Simulation summary

HfNbVTiO8 (space group Pmmm) by PBEsol -> ΔH_f -2.9 eV/atom
SbVSe4 (space group P63/mmc), -2.4% biaxial strain in the (0001) plane by PBE+D3(BJ) -> mean atomic volume 22 Å3/atom
anatase HfO2 (space group I41/amd), -0.5% biaxial strain in the (001) plane by vdW-DF -> computed band gap 4.5 eV; vs experimental value: unstrained HfO2 (amorphous): band gap = 5.7 eV (electron energy loss spectroscopy)
MgZnSi2N4 (space group Pc), (001)-plane biaxial strain: +2% by PBE+D3 -> computed band gap 3.3 eV
Ba2F2ClI (space group P4mm), uniaxial [110] strain of -0.5% by PBEsol -> E_strain 0.102 meV/atom, stress along the uniaxial loading direction (positive for tension) -0.230 GPa
full-Heusler NbFe2Al (space group Fm-3m) by LAK -> ΔH_f 0.0 eV/atom
PtCu (space group P3m1) by r2SCAN -> DOS within ~0.2 eV of E_F 0.493 states/eV per atom
InAl2N3 (space group P3m1), uniaxial [11-20] strain of +3% by LDA -> computed band gap 1.2 eV
MgCd5Se5Te (space group Cm) by PET-MAD-S 1.6 (machine-learned potential) -> ΔH_f -0.8 eV/atom
HfZr2N3 (space group P-3m1), uniaxial [11-20] strain of +2.4% by WC -> DOS within ~0.4 eV of E_F 0.322 states/eV per atom
GaAlN2 (space group P3m1), -2.4% biaxial strain in the (0001) plane by GW (G0W0 from LDA) -> computed direct band gap 4.266 eV
CuCo4Ni3 (space group P-4m2) by PBEsol -> ΔH_f 0.0 eV/atom
AgInI2 (space group I4/mcm), +2% (110) biaxial strain, out-of-plane dimension fixed by PBEsol -> computed direct band gap 0.596 eV
Ga3AlP4 (space group Cm) by PBE -> effective mass of electrons 0.19 mₑ
GaIn3PAs3 (space group Amm2) by SevenNet-l3i5 (machine-learned potential) -> mean atomic volume 27 Å3/atom
Zr3Ge3N8 (space group R-3m) by SevenNet-0 (machine-learned potential) -> incompressibility 218 GPa
PtZnAl4 (space group I422) by PBEsol -> DOS within ~0.2 eV of E_F 0.347 states/eV per atom
CoGe (space group Pm-3m) by PBE (remark: without LO-TO splitting) -> highest optical phonon frequency at Γ 165 cm⁻¹
RuNiSi4 (space group P4/mmm), (110)-plane biaxial strain: -1.5% by PBE -> ε_zz (z normal to the (110) plane) 2.309 %
3R-CuInO2, uniaxial [0001] strain of -2% by r2SCAN -> E_strain 4.493 meV/atom, stress along the uniaxial loading direction (positive for tension) -5.143 GPa
KCuTiN2 (space group P-4m2), (001)-plane biaxial strain: +1% by LDA -> effective mass of electrons 0.48 mₑ
hcp Mg by MACE-MPA-0 (machine-learned potential) -> mean atomic volume 23 Å3/atom; vs experimental value: volume = 23.79 Å³/atom (diffraction)
Ga4Al2P3As3 (space group Cm), +3% uniaxial strain along [010] by PET-OMat-S (machine-learned potential) -> E_strain 6.519 meV/atom, stress along the uniaxial loading direction (positive for tension) 3.102 GPa
HfZrN2Cl2, 2D slab by LDA -> mean NN distance 2.298 angstrom, thickness d from the bottommost to the topmost atom 6.127 angstrom, unit cell dimension a 3.544 angstrom, mean Cl-site bond distance (CN = 12) 3.203 angstrom
ScBN2 (space group P3m1) by revTPSS -> directional harmonic mean hole mass ⟨1/m_h*⟩⁻¹ 1.125 mₑ
InNbZr2H6 (space group Amm2), under 1.5 GPa by PBE -> DOS within ~0.2 eV of E_F 0.425 states/eV per atom
V3TaNb2C6 (space group P-6) by PET-OMat-S (machine-learned potential) -> mean atomic volume 11 Å3/atom
Sr2HfLaO6 (space group Fm-3m) by revPBE -> DOS within ~0.2 eV of E_F 0.734 states/eV per atom
CuTaO3 (space group R-3c) by vdW-DF2 -> effective mass of electrons 0.60 mₑ
NaRbAu2 (space group Fm-3m) by rev-vdW-DF2 -> computed band gap 0.0 eV
Ta3WC2N2 (space group Cm) by PET-OMAD-S (machine-learned potential) -> lowest optical-branch frequency at the BZ center (negative for an imaginary mode) 141.8 cm⁻¹
AlSbP2Br2 (space group P2/m), under 3 GPa by PBEsol -> distance from P to its farthest first-shell neighbor 2.115 angstrom, ΔV/V_0 -6.326 %